Formula  Symmetry  System  experiment  Theory  Remark  Result
SnCuO2  P4mm  sheet, 3 layers  -  PBE+D3(BJ)  -  energy of cleavage 0.40 J m-2
Ti3CN2  Immm, #71  (001) surface, 9.0 Å thick  -  DFT-PBEsol  -  average nearest-neighbour interatomic distance 2.053 angstrom; slab thickness between the outermost nuclei 7.394 angstrom; closest atom–atom distance 2.008 angstrom
scandium sesquioxide (Sc2O3)  Pbcn, #60  -  Sc2O3 (Ia-3): formation enthalpy -1906.7 kJ/mol (298 K)  DFT (r2SCAN)  -  formation energy per atom -3.82 eV per atom
InGaN2  P3m1  (11-20) surface, 8.3 Å film  In0.5Ga0.5N (alloy, wurtzite, P63mc): band gap 1.75 eV (film, 295 K, optical absorption)  HSE06@PBE  -  computed smallest valence-to-conduction band gap at the same k-point 1.778 eV
Hf2ZrSnO8  I-42m  -  -  DFT-PBEsol  -  atomic volume 11.1 Å3/atom
tetragonal BaTiO3  P4mm  neutral Ba vacancy, 40-atom cell, from the pure elements  -  PET-OMat-S (machine-learned potential)  -  formation energy E_f 7.93 eV
Ag2Cu3NiSn2  Amm2, #38  Bi substituting for Sn (BiSn) (site 1 of 2), dopant: Bi, 12.5%  -  DFT (r2SCAN)  -  electronic density of states near the Fermi level (within about 0.4 eV) 0.362 states/eV per atom
GaTeCl  Pnnm  sheet, 2 layers  -  PBE+D3(BJ)  -  VBM depth below vacuum 6.53 eV
beta-manganese(IV) oxide  P4_2/mnm, #136  -  volume 9.24 Å³/atom (diffraction)  CHGNet 0.3.0 (machine-learned potential)  not the ground state  atomic volume 9.8 Å3/atom
hcp platinum  -  (11-20) surface, 8.3 Å thick  bulk Pt (Fm-3m): band gap 0 eV (a metal, no gap)  DFT-PBE  -  computed electronic band gap 0.00 eV
HfTiO4  P21  (100) surface, 9.7 Å film  -  DFT-PBE  -  CBM depth below vacuum 4.94 eV
Si2GeC  P63mc  As substituting for C, 1 in 8  -  PET-MAD-S 1.6 (machine-learned potential)  -  substitutional energy -0.31 eV
CdSb  Pbca  (010) surface, 8.3 Å film  -  MACE-MPA-0 (machine-learned potential)  -  surface energy σ 0.33 J m-2
ordered SnS0.5Se0.5  Amm2, #38  2D form, 2-layer slab  -  GLLB-SC  -  computed electronic band gap 1.41 eV
Ga4PAsSb2  P3m1, #156  neutral As on the Sb site (AsSb) (site 2 of 2), 32-atom cell, chemical potentials of the pure elements  -  DFT-PBEsol  -  formation energy E_f -0.46 eV
hafnium(IV) oxide (HfO2)  P4_2/nmc, #137  -  -  DFT (r2SCAN)  -  highest Γ-point phonon frequency of the simulation cell 721.5 cm^-1
Ga6TeS2Se3  -  2D form  -  DFT (r2SCAN)  doubtful  VBM depth below vacuum 6.02 eV
ordered Mg0.75Zn0.25O  Cm, #8  -  -  DFT (r2SCAN)  -  length of lattice vector a 10.37 angstrom; cell length b 3.477 angstrom; cell parameter along the c axis 10.37 angstrom; cell angle beta (conventional cell) 109.1 °
SnGeSiN4  Cc  -  -  PET-OMAD-S (machine-learned potential)  -  formation energy per atom -0.28 eV per atom
In3Ga3Al2N8  Cm, #8  -  -  DFT (LDA)  -  directionally averaged hole effective mass (harmonic mean) 0.381 m0
manganese(II) pyrovanadate (Mn2V2O7)  C2/m, #12  -  Mn2V2O7 (alpha, triclinic, P-1): ordered moment 5.19 μB (single crystal, for Mn, 4 K, single-crystal neutron diffraction refinement)  DFT (r2SCAN)  -  Voigt–Reuss–Hill shear modulus 40.82 GPa; Young's modulus (Voigt–Reuss–Hill average) 109.5 GPa; largest atomic spin magnetic moment 4.358 μ_B; Hill-averaged Poisson ratio 0.342; isotropic aggregate VP 6.576 km s⁻¹; polycrystalline transverse sound velocity 3.223 km s⁻¹
PdPt  P4/nmm, #129  (100) surface, 6.9 Å thick  -  DFT (LDA)  -  computed electronic band gap 0.00 eV
LiAgI2O6  P3, #143  -  -  DFT (r2SCAN)  -  directionally averaged hole effective mass (harmonic mean) 1.833 m0
ordered Na0.5K0.5H  P4/mmm, #123  -  -  DFT-PBEsol  -  Voigt–Reuss–Hill shear modulus 14.17 GPa; Young's modulus (Voigt–Reuss–Hill average) 33.92 GPa; C11 36.35 GPa; C12 10.58 GPa; C13 8.69 GPa; C33 39.39 GPa
EuCo2Al9  P6/mmm, #191  neutral native Al interstitial (Al_i), simulation box of 24 atoms  -  DFT-PBE  -  largest displacement of a host atom 1.132 angstrom
ordered Hf0.5Zr0.5C  P4/mmm, #123  (110) surface, 11.6 Å thick  -  PET-OMAD-S (machine-learned potential)  -  surface energy σ 1.85 J m-2
stishovite (SiO2)  P42/mnm  neutral O vacancy, 24-atom cell  -  DFT (LDA)  -  average outward breathing displacement of the defect's nearest neighbours -0.052 angstrom; largest displacement of a host atom 0.078 angstrom
In3Ga2PAs4  Cm  neutral As vacancy (next to 3 Ga and 1 In), 30-atom cell  -  DFT-PBEsol  doubtful  total magnetization of the cell 0.270 μ_B; largest atomic spin magnetic moment 0.026 μ_B
TiPtSiGe  Pmc2_1, #26  (010) surface, 13.1 Å thick  -  DFT-PBE  -  average nearest-neighbour interatomic distance 2.506 angstrom; slab thickness between the outermost nuclei 11.47 angstrom; closest atom–atom distance 2.369 angstrom
LiSbTi2S6  R3  neutral S interstitial, 30-atom cell  -  hybrid DFT (HSE06)  -  computed maximum gap around the Fermi energy 0.848 eV; computed HOMO-LUMO gap 0.848 eV
MoSi3C4  P3m1  Al substituting for Si (site 3 of 3), 1 in 12  -  DFT (r2SCAN)  -  substitutional energy 0.81 eV
K3P  P63/mmc  (0001) surface, 15.2 Å film  -  PET-OMat-S (machine-learned potential)  -  surface energy σ 0.19 J m-2